First-principles data

| compound | space group | case | functional | calculated energy gap [eV] | experiment |
|---|---|---|---|---|---|
| HgZn3Se2Te2 | R3m | - | WC | 0.00 | - |
| CsSnSb | No. 160 | same cell size and shape as RbSnSb | SCAN | 0.32 | - |
| Ca3PN3 | No. 123 | - | DFT (r2SCAN) | 0.00 | - |
| Li2PtO3 | C2/m | at 15 GPa | hybrid DFT (HSE06) | 4.00 | Li2PtO3 (C2/m) at ambient pressure: band gap = 2.3 eV (UV-visible reflectance) |
| La2PtAgZn4 | No. 38 | - | HSE12 | 0.00 | - |
| Cd5S2Te3 | Imm2 | - | hybrid DFT (HSE06) | 1.16 | - |
| TiNi2Sn | No. 225 | - | rMS-RPBEl | 0.00 | band gap = 0 eV (Heusler, a metal, no gap) |
| rock-salt ScN | No. 225 | - | MN12-SX | 1.23 | band gap = 0.9 eV |
| MgO2 | No. 63 | - | TM | 1.59 | MgO2 (Pa-3): optical gap = 4.41 eV (nanostructure, UV-Vis absorption) |
| In5P2N2Sb | No. 8 | - | mTASK | 0.00 | - |
| AgAl5 | No. 12 | same cell size and shape as NiAl5 | HSE12s | 0.00 | - |
| Al5P2As2Sb | No. 160 | - | hybrid DFT (HSE06) | 0.91 | - |